Formula, Symmetry, Case, experiment, Theory, Remark, Result
jeppeite (K2Ti6O13), "C2/m, No. 12", -, -, hybrid DFT (HSE06), -, cell parameter a 15.650 Å; b-axis lattice constant 3.777 Å; c 9.111 Å; β angle 100.10 deg
otavite (CdCO3), "R-3c, No. 167", -, "bulk modulus 97 GPa (calcite structure, powder, 300 K, high-pressure energy-dispersive XRD)", r2SCAN0, -, compression modulus 112 GPa
KPb2Cl5, P21/c, -, -, AM05, it relaxed far from the starting structure, C33 35.2 GPa; C44 10.8 GPa; C66 11.4 GPa
AgPd(IO3)3, "P-1, No. 2", -, -, PBE0, -, formation energy from the elements -0.2 eV atom⁻¹
Bi2Hg3S2Cl8, C2/m, -, "volume 26.40 Å³/atom (293 K, diffraction)", optB86b-vdW, -, average volume per atom 27 Å^3/atom
rock-salt CaTe, -, -, formation enthalpy -63 kcal/mol, DFT (PBE), -, formation energy from the elements -1.7 eV atom⁻¹
Sn4As3, R-3m, -, volume 24.76 Å³/atom (diffraction), revPBE+D3, -, average volume per atom 24 Å^3/atom
rock-salt HfC, -, -, bulk modulus 241 GPa (298 K), optB88-vdW, -, compression modulus 244 GPa
Ruddlesden–Popper Sr3Ti2O7, "I4/mmm, No. 139", geometry optimized with r2SCAN, -, LC-ωPBE, -, theoretical minimum vertical gap between the valence and conduction bands 8.90 eV
perovskite KCoF3, -, -, volume 13.49 Å³/atom (diffraction), AM05, -, average volume per atom 13 Å^3/atom
half-Heusler MnPtSn, F-43m, -, "ordered moment 3.52 μB (cubic half-Heusler, for Mn, 2 K, powder neutron diffraction)", revPBE+D3, -, site-resolved spin magnetic moment of Mn 3.67 μB
perovskite SmCrO3, -, -, -, r2SCANh, 4f levels left out, theoretical minimum vertical gap between the valence and conduction bands 3.95 eV
IrSn2, "Fm-3m, No. 225", -, "a = 6.34 Å (fluorite, 298 K)", r2SCAN+D4, -, cell parameter a 6.347 Å
KTaO3, "Pm-3m, No. 221", -, "refractive index 2.24 (cubic, single crystal, at 623 nm)", PBE+D3, "of the electrons alone, at long wavelengths", n 2.32; double refraction 0.000
InAs, -, -, "formation enthalpy -58.6 kJ/mol, or -0.304 eV/atom (298 K)", revPBE, -, formation energy from the elements -0.2 eV atom⁻¹
Ni3TeO6, "R3, No. 146", -, -, revTPSS, -, net spin moment 0.2 μB/atom
CeRhAs, "Pnma, No. 62", -, volume 19.92 Å³/atom (diffraction), DFT-LDA, -, average volume per atom 19 Å^3/atom
monoclinic EuPO4, -, -, -, revPBE, -, site-resolved spin magnetic moment of Eu 6.12 μB
chalcopyrite AgAlSe2, -, geometry optimized with r2SCAN, band gap 2.5 eV, LC-ωPBE, -, theoretical band gap E_g 7.0 eV
C15 HfZn2, "Fd-3m, No. 227", -, -, r2SCAN+rVV10, -, net spin moment 0.3 μB/atom
Cs2CuNbSe4, "Fddd, No. 70", -, -, r2SCAN+rVV10, -, cohesive energy (E_c) 4.07 eV atom⁻¹
Cs2CdGe3Se8, "P212121, No. 19", using the r2SCAN-rVV10 relaxed structure, band gap 2.49 eV (orthorhombic), G₀W₀@HSE06, -, theoretical band gap E_g 3.1 eV
RhSi, "P21/c, No. 14", -, volume 13.04 Å³/atom (diffraction), SCAN, -, average volume per atom 13 Å^3/atom
β-FeSO4, -, -, FeSO4 (phase not stated): formation enthalpy -220.5 kcal/mol (298 K), vdW-DF2, -, formation energy from the elements -1.3 eV atom⁻¹